First-principles data

- molybdenum phosphide (MoP) in P-6m2, -2.25% biaxial strain in the (0001) plane, other dimensions held: GGA-PBE density of states within about 0.2 eV of the Fermi energy 0.360 states/eV per atom, average Fermi velocity 6.610 10⁵ m/s, strain energy per atom 23.09 meV per atom, average in-plane stress (tensile positive) -11.64 GPa
- trinickel aluminide (Ni$_{3}$Al) in P-6m2: LAK density of states within about 0.2 eV of the Fermi energy 0.830 states/eV per atom, average Fermi velocity 3.325 10⁵ m/s, degree of spin polarisation around E$_{F}$ -56.30 %, largest single-site spin moment (m$_{max}$) 0.880 μ_B; vs measured: Ni3Al (cubic Cu3Au type (L1_2), Pm-3m): ordered moment 0.075 μB (for Ni, magnetisation)
- SnGe$_{7}$ in Amm2, +2% uniaxial strain along [100], other dimensions held: GGA-PBEsol density of states within about 0.2 eV of the Fermi energy 0.050 states/eV per atom, strain energy per atom 3.214 meV per atom, uniaxial stress (tension positive) 2.204 GPa
- alpha-NiS in P63/mmc, -1.2% biaxial strain in the (0001) plane: r²SCAN density of states within about 0.2 eV of the Fermi energy 0.616 states/eV per atom, average Fermi velocity 3.454 10⁵ m/s, strain energy per atom 2.914 meV per atom, average in-plane stress (tensile positive) -2.868 GPa
- WC-type molybdenum mononitride, -3% biaxial strain in the (10-10) plane: GGA-PBE density of states within about 0.2 eV of the Fermi energy 0.531 states/eV per atom, average Fermi velocity 6.275 10⁵ m/s, strain energy per atom 46.02 meV per atom, average in-plane stress (tensile positive) -25.02 GPa
- Ag3As in Pmm2: DFT-LDA density of states within about 0.2 eV of the Fermi energy 0.304 states/eV per atom
- Mn$_{2}$AlAs$_{3}$ in P-6m2: GGA-PBE density of states within about 0.2 eV of the Fermi energy 0.649 states/eV per atom, degree of spin polarisation around E$_{F}$ -6.97 %, largest single-site spin moment (m$_{max}$) 2.835 μ_B
- HfNb2TiC4 in C2/m, +1.2% biaxial strain in the (001) plane: GGA-PBEsol density of states within about 0.2 eV of the Fermi energy 0.325 states/eV per atom, strain energy per atom 5.941 meV per atom, average in-plane stress (tensile positive) 7.385 GPa
- Pd$_{3}$PtAl$_{3}$Ge in R3: RPBE density of states within about 0.2 eV of the Fermi energy 0.225 states/eV per atom
- Pd$_{3}$Au$_{3}$Sn$_{2}$ in R-3m: WC density of states within about 0.2 eV of the Fermi energy 0.417 states/eV per atom
- TiCoGe in P-62m, +1.6% biaxial strain in the (0001) plane: GGA-PBEsol density of states within about 0.2 eV of the Fermi energy 0.828 states/eV per atom, degree of spin polarisation around E$_{F}$ 13.36 %, largest single-site spin moment (m$_{max}$) 0.362 μ_B, strain energy per atom 3.733 meV per atom, average in-plane stress (tensile positive) 2.842 GPa
- palladium ditelluride (PdTe$_{2}$) in P-3m1: TPSS density of states within about 0.2 eV of the Fermi energy 0.488 states/eV per atom